crystal & space group & system & theory & remark & E_f [eV atom⁻¹] & observed \\
\hline
tetragonal CrCu3 & I4/mmm & - & r2SCAN meta-GGA & not the ground state & 0.1 & - \\
Ga2SeS & R3m & R3m order with 50% unlike pairs & PBEsol+D3(BJ) & doubtful: it includes the strain energy of another functional's geometry & -0.6 & - \\
Heusler FeCo2Ga & - & - & vdW-DF2 & doubtful: it includes the strain energy of another functional's geometry & 0.0 & formation enthalpy -103.2 kJ/mol (powder, 298 K, high-temperature direct synthesis calorimetry) \\
orthorhombic VMoB & Cmcm & - & PET-OMat-S (machine-learned potential) & - & -0.5 & - \\
tetragonal CaTiRhP2 & I-4m2 & - & GGA-PBEsol & - & -1.1 & - \\
orthorhombic SrCaAu2In8 & Pmm2 & - & r2SCAN meta-GGA & - & -0.4 & - \\
cubic LiTiRhSn & F-43m & - & GGA-PBEsol & - & -0.7 & - \\
rhombohedral Ni3AgCu2Sn2 & R3m & - & r2SCAN meta-GGA & - & 0.0 & - \\
orthorhombic SnHg2Zn2S5 & C2221 & - & r2SCAN+D3(BJ) & doubtful: it includes the strain energy of another functional's geometry & -0.5 & - \\
cubic Mo4Cr3WMn4Mg4 & P-43m & - & TM & doubtful: it includes the strain energy of another functional's geometry & 0.3 & - \\
monoclinic Y2Sn3Si2 & C2/m & - & PET-OMat-S (machine-learned potential) & - & -0.4 & - \\
triclinic InAsS3Se & P1 & - & GGA-PBEsol & - & -0.2 & - \\
tetragonal Y3Si2C2 & I4/mmm & - & HSE06 hybrid DFT & - & -0.5 & - \\
tetragonal Ba2La2O5 & P4/mmm & - & MACE-MPA-0 (machine-learned potential) & - & -3.0 & - \\
monoclinic C6Cl2N2S4 & P21/c & - & HSE06+D3(BJ) & doubtful: it includes the strain energy of another functional's geometry & 0.1 & - \\
HfZrB2 & P4/mmm & - & PET-MAD-S 1.6 (machine-learned potential) & - & -0.5 & - \\
monoclinic RbVS2O8 & C2/m & - & r2SCAN meta-GGA & - & -2.0 & - \\
tetragonal MnFe2Ni & P4/mmm & - & OFR2 & doubtful: it includes the strain energy of another functional's geometry & 0.0 & - \\
VNbO4 & I-4m2 & - & r2SCAN meta-GGA & - & -2.8 & - \\
tetragonal Hf2GeSiO8 & I-4 & - & r2SCAN meta-GGA & - & -3.2 & - \\
tetragonal HfIr5Al4 & P4/mmm & - & DFT-LDA & doubtful: it includes the strain energy of another functional's geometry & -0.9 & - \\
BeCo2Si & P4/mmm & - & HSE06 hybrid DFT & - & -0.3 & - \\
trigonal CoAs2O6 & P-31m & - & r2SCAN meta-GGA & - & -1.4 & - \\
hexagonal AgSn & P6/mmm & - & DFT-LDA & - & 0.1 & - \\